Crystal	Symmetry	Case	Method	Remark	Result	measured
CdO	-	(10-10) film, t ≈ 12 Å, outermost Cd atoms replaced with Cu	vdW-DF-C09	-	total magnetic moment per atom 0.0 μ_B/atom	-
Mn2CoPd	P4/mmm	(110) surface, 4.1 Å film	r2SCAN meta-GGA	-	density of electronic states g(E) within roughly 0.2 eV on either side of the Fermi level 0.603 states/eV per atom; spin polarization near the Fermi level -48.39 %; largest on-site spin moment 3.898 μB	-
Rb2SnI6	Fm-3m	-	GGA-PBEsol	-	highest Gamma-point phonon wavenumber of the calculated cell 161.3 cm⁻¹	-
karrooite (MgTi2O5)	-	(001)-oriented surface, 5.1 Å thick film	GGA-PBE	-	surface energy σ 1.1 J/m^2	-
monoclinic YSc2N3	#12	-	PET-OMat-S (machine-learned potential)	-	shear modulus (VRH average) 132.2 GPa; Hill-averaged Young's modulus 316.0 GPa; Poisson's ratio νH in the Hill approximation 0.196; polycrystalline longitudinal sound velocity 8.499 km/s; shear sound speed (polycrystalline) 5.228 km/s; θD from elastic constants 737.3 K	-
(100)-oriented orthorhombic LiSnSb surface	#36	8.5 Å thick film	PET-OMat-S (machine-learned potential)	-	surface energy σ 0.3 J/m^2	-
InGa2AlAs4	Cm	-	r2SCAN meta-GGA	-	E_form -0.5 eV atom⁻¹	-
MoS2	-	sheet	r2SCAN meta-GGA	-	E_vac − E_CBM 4.4 eV	-
Ni6PSn2	P-62m	-	GGA-PBE	-	a-axis length 6.513 Å; lattice parameter c 3.308 Å; density 8.480 g/cc; average nearest-neighbour interatomic distance 2.342 Å; avg. distance from Sn to its 9 NNs 2.634 Å	-
InGaSeTe	R3m	-	PBE+D3(BJ)	-	elastic constant C33 36.42 GPa; elastic constant C44 12.90 GPa	-
CdGa2O4 spinel	-	neutral vacancy on the Ga sublattice, 28-atom simulation cell	HSE06 hybrid DFT	-	calculated largest eigenvalue gap in the neighborhood of the Fermi level 1.462 eV; calculated energy gap between occupied and unoccupied states 0.417 eV; total magnetization of the cell 3 μB; largest on-site spin moment 0.444 μB	undoped CdGa2O4 (Fd-3m): band gap = 3.5 eV (powder, diffuse reflectance)
tetragonal LaPd2Ge2	#139	neutral La-on-Pd antisite, 25-atom simulation cell	r2SCAN meta-GGA	-	mean radial displacement of the defect's first coordination shell (positive outward) 0.302 Å; greatest distance moved by any host atom 0.314 Å	-
orthorhombic Ti3Co2NiGe3	#38	-	SevenNet-0 (machine-learned potential)	-	shear modulus (VRH average) 46.05 GPa; Hill-averaged Young's modulus 126.0 GPa; highest Gamma-point phonon wavenumber of the calculated cell 261.2 cm⁻¹	-
hexagonal Mo3CrN4	#187	-	GGA-PBEsol	doubtful: it includes the strain energy of another functional's geometry	E_form -0.8 eV atom⁻¹	-
rhombohedral Al2S3	#167	neutral vacancy on the Al sublattice, S-rich limit, 40-atom supercell	r²SCAN+D4	-	energy of formation 3.5 eV	-
tetragonal Zr2SnSiO8	#119	-	rigid-ion Morse (force field)	-	wavenumber of the lowest-lying optical phonon at the Brillouin zone centre (negative if imaginary) -79.86 cm⁻¹	-
monoclinic Ir2PtNiSi4	#6	neutral vacancy on the Si sublattice (site 4 of 4), 32-atom simulation cell, with respect to the elemental phases	PET-OMat-S (machine-learned potential)	-	energy of formation 2.8 eV	-
monoclinic SnSSe	#11	sheet, 3 layers thick	HSE06@PBE	-	calculated energy gap 1.4 eV	SnSSe (alloy, P-3m1): band gap = 1.59 eV (nanostructure, diffuse reflectance)
alpha-MoSi2	I4/mmm	(110) surface, 9.0 Å film	r2SCAN meta-GGA	-	workfunction 4.1 eV	MoSi2 (I4/mmm): work function = 4.73 eV
tetragonal LaOCl	P4/nmm	As substituting for O, 1 in 8	GGA-PBE	-	total magnetization of the cell 0.999 μB; largest on-site spin moment 0.324 μB	-
BaSrF2I2	Imma	-	PET-MAD-S 1.6 (machine-learned potential)	doubtful: it relaxed to a cell whose proportions differ from the given one's by over 8%	E_form -3.3 eV atom⁻¹	-
(010)-oriented beta-TaNO surface	#14	10.1 Å thick film	GGA-PBE	-	average nearest-neighbour interatomic distance 1.991 Å; film thickness (nucleus to nucleus) 9.065 Å; shortest interatomic distance 1.895 Å	-
(11-20)-oriented hexagonal TaMoCN surface	#187	9.0 Å thick film	PET-OMAD-S (machine-learned potential)	-	surface energy σ 1.4 J/m^2	-
Hf2ZrSe6	C2/m	sheet, 1 layer	rev-vdW-DF2	doubtful: it includes the strain energy of another functional's geometry	E_form -1.3 eV atom⁻¹	-